First-principles data

Mg23Y6 in Fm-3m, no. 225 was studied in BEEF-vdW, where its volume equals 25.0 Å³/atom.
β-SnSe in Cmcm was studied in r2SCAN+rVV10, where its volume equals 26.4 Å³/atom. When SnSe (Fm-3m) is measured, the volume is 27.27 Å³/atom (diffraction).
La3NTe in Pnma, no. 62 was studied in PBEsol, where its volume equals 25.6 Å³/atom.
Within r2SCAN+U, Ti3CuBa4O12 in C2/m, no. 12 is found to have a volume of 13.3 Å³/atom.
Within r2SCAN+rVV10, Ag2K4Se in I-42d, no. 122 is found to have a volume of 34.9 Å³/atom.
Within r2SCAN, BiFeF4 in P4/nnc is found to have a volume of 17.6 Å³/atom.
Within PBEsol, GaAg9Ru10Zr5Sc10 in I4, no. 79 is found to have a volume of 17.0 Å³/atom.
Within r2SCAN, cubic double perovskite WZnBa2O6 is found to have a volume of 13.4 Å³/atom. In experiments on it, the volume is 13.37 Å³/atom (diffraction).
Within r2SCAN, Zn2AuSc3N in Fd-3m, no. 227 is found to have a volume of 15.8 Å³/atom.
Within r2SCAN, Nb7N9 in P3121, no. 152 is found to have a volume of 11.4 Å³/atom.
AlLiGe2Se4 in P21/c, no. 14 was studied in r2SCAN+D4, where its volume equals 23.6 Å³/atom.
Within r2SCAN, NiZr2Si4SbTe in P4/nmm, no. 129 is found to have a volume of 18.8 Å³/atom.
Within r2SCAN, TiNa2N2 in Ibam, no. 72 is found to have a volume of 14.6 Å³/atom.
CoO2 in P42/mnm, no. 136 was studied in r2SCAN, where its volume equals 8.5 Å³/atom. Experimentally, CoO2 (Cm) has a volume of 10.12 Å³/atom (diffraction).
Within r2SCAN, Ni24Ge24C in Pm, no. 6 (ISPIN = 1) is found to have a volume of 13.3 Å³/atom.
InZn2SbTe2 in Imm2, no. 44 was studied in r2SCAN+rVV10, where its volume equals 30.4 Å³/atom.
Within r2SCAN, Sc8SbO32As7 in I-42m, no. 121 is found to have a volume of 11.7 Å³/atom.
HfSc2O5 in P-1, no. 2 was studied in r2SCAN, where its volume equals 12.3 Å³/atom.
Ca2PBr in R-3m, no. 166 was studied in r2SCAN+rVV10, where its volume equals 26.6 Å³/atom.
Within r2SCAN+rVV10, InLa3C24 in P-6m2, no. 187 is found to have a volume of 11.8 Å³/atom.
Within r2SCAN+rVV10, Zn3PbSn2P6 in Fdd2 is found to have a volume of 22.8 Å³/atom.
Nb4S9 in R3m, no. 160 was studied in r2SCAN+D4, where its volume equals 22.9 Å³/atom.
Within r2SCAN+rVV10, MnIn31As31Se in R3m is found to have a volume of 28.0 Å³/atom.
Ba3Zn2Sc2As2O5 in I4/mmm was studied in HSE06, where its volume equals 17.8 Å³/atom.
La3YSe6 in R-3 was studied in r2SCAN, where its volume equals 32.8 Å³/atom.
ScRu3Al2 in P-3m1 was studied in r2SCAN, where its volume equals 14.3 Å³/atom.
Within r2SCAN, Ag3HgAsO4Te in P213, no. 198 is found to have a volume of 17.1 Å³/atom.
Al2Be3ZnAg2Te8 in P1, no. 1 was studied in r2SCAN+rVV10, where its volume equals 26.9 Å³/atom.
TiScAsP in P4/nmm, no. 129 was studied in r2SCAN+rVV10, where its volume equals 17.8 Å³/atom.
Al6Mo7B28 in P6/m, no. 175 was studied in r2SCAN, where its volume equals 8.7 Å³/atom.
Within r2SCAN, Ta4Ag3Al4C2 in P-3m1 is found to have a volume of 15.3 Å³/atom.
Within r2SCAN, Ba8In5Ta5O27 in P-3m1 is found to have a volume of 14.2 Å³/atom.